Simulation summary

Calculations on full-Heusler FeCo₂Ga (under biaxial strain of -1.6% in the (001) plane) with PBEsol yield a net magnetization of 1.24 μ_B/atom. In experiments on unstrained FeCo2Ga (Fm-3m), the net moment is 1.26 μB/atom.